Calculated properties

At the DFT-r2SCAN level, rhombohedral YTlSSe (space group R3m, No. 160) (remark: doubtful: it includes the strain energy of another functional's geometry) shows a formation energy of -1.7 eV/atom. At the revPBE+SOC level, tetragonal GaSb (space group P4/mmm, No. 123) (3 GPa) shows a density of states within about 0.2 eV of the Fermi level of 0.450 states/eV per atom. At the PET-OMAD-S (machine-learned potential) level, tetragonal WO3 (space group P-421m, No. 113) (+1.2% equibiaxial strain in (001)) shows an energy relative to the unstrained cell of 2.296 meV/atom and a mean in-plane stress, positive in tension of 1.986 GPa. According to DFT-PBEsol, CoGe (space group R-3m) (+0.5% biaxial strain in the (11-20) plane) has a calculated band gap of 0.0 eV. As measured, unstrained CoGe (P213) has a band gap of 0 eV (metallic, no gap). At the DFT-PBE level, Mn6Zn2BN (space group P4/mmm) shows a calculated band gap of 0.0 eV. At the DFT-PBE level, rhombohedral In4PAs2Sb (space group R3m, No. 160) shows a formation energy of -0.2 eV/atom. At the DFT-PBEsol level, MoCoSi (space group Amm2) shows a longest distance from Mo to its first shell of neighbours of 2.916 Å. According to PET-OMAD-S (machine-learned potential), trigonal YGa2N3 (space group P-3m1, No. 164) has a lowest optical phonon at the zone centre (negative if imaginary) of -131.8 cm⁻¹. According to DFT-PBEsol, NiCu (space group P-6m2) has a volume of 11 Å³/atom. At the DFT-PBE level, Cd6TeS3Se2 (space group Cm) (+1% biaxial strain in the (001) plane) shows a volume of 29 Å³/atom. At the DFT-PBE level, MoP (space group P-6m2) (+0.8% uniaxial strain along [0001]) shows a volume of 15 Å³/atom. In experiments on unstrained MoP (P-6m2), the volume is 14.35 Å³/atom (diffraction). At the r²SCAN+D3(BJ) level, monoclinic Cd2TeSe (space group Cm, No. 8) (-1.5% uniaxial deformation along [010]) shows an electron effective mass of 0.09 m_e.